Ti4C5 (I4/m) | HSE06 | volume: 11.0 Å³ per atom
PbS4TeZn4 (R3m, rhombohedral) | r2SCAN+rVV10 | volume: 23.4 Å³ per atom
BLuPtRh2 (P4/mmm, tetragonal) | PET-OMat-S (machine-learned potential) | volume: 14.8 Å³ per atom
antiperovskite Lu3AlC (Pm-3m) | SevenNet-l3i5 (machine-learned potential) | volume: 21.4 Å³ per atom
RaS3Sr2 (P-3m1, trigonal) | PBEsol | volume: 29.1 Å³ per atom
KNbO6Sc2 (R3, rhombohedral) | MACE-MPA-0 (machine-learned potential) | volume: 13.3 Å³ per atom
C3Cd2 (C2/m, monoclinic) | HSE06 | volume: 15.1 Å³ per atom
cubic Ca2Si, +3% uniaxial strain parallel to [001] | PBEsol | volume: 30.3 Å³ per atom
ordered In0.25Al0.75Sb (I-42m, tetragonal), biaxially strained by +1% in the (100) plane | r²SCAN | volume: 31.1 Å³ per atom
As2Cs4Zn (R-3m, rhombohedral) | r²SCAN | volume: 45.9 Å³ per atom
LaTaO4 (Cmc21), -3% biaxial strain in the (100) plane | HSE06 | volume: 13.1 Å³ per atom; vs measured: unstrained LaTaO4 (Cmc21): volume = 13.72 Å³/atom (diffraction)
Br5Li3Tl2 (C2/m, monoclinic), biaxially strained by -0.5% in the (001) plane | r²SCAN | volume: 27.7 Å³ per atom
InAlO3 (R3m) | PET-OMAD-S (machine-learned potential) | volume: 10.9 Å³ per atom
MgLu2C2 (P-3m1) | r²SCAN | volume: 15.1 Å³ per atom
Ag2GeSnSr (Imm2, orthorhombic) | PET-OMat-S (machine-learned potential) | volume: 24.1 Å³ per atom
Ag4As4Au3Cu (I-42m, tetragonal) | r²SCAN | volume: 18.6 Å³ per atom